DFT results

| compound | space group | observed | theory | average volume per atom [Å^3/atom] |
|---|---|---|---|---|
| diamond (carbon) | - | volume = 5.67 Å³/atom (293 K, diffraction) | r2SCAN | 5.6 |
| Cd$_2$AsCl | R3m | - | PET-MAD-S 1.6 (machine-learned potential) | 29.3 |
| zinc tin antimonide | I$\bar{4}$2d | - | PET-OMat-S (machine-learned potential) | 32.8 |
| TaWGe2Si2 | Amm2 | - | MACE-MPA-0 (machine-learned potential) | 14.7 |
| aluminium tantalate | Cmc2$_1$ | AlTaO4 (C2/m): volume = 11.73 Å³/atom (diffraction) | PBEsol | 11.9 |
| zinc-blende gallium(III) phosphide | - | volume = 20.24 Å³/atom (diffraction) | GFN1-xTB (tight binding) | 22.6 |
| Sr$_2$TiNbO$_6$ | P4/mmm | - | MACE-MPA-0 (machine-learned potential) | 13.0 |
| In3Ga3B2N8 | Cm | - | GFN1-xTB (tight binding) | 13.1 |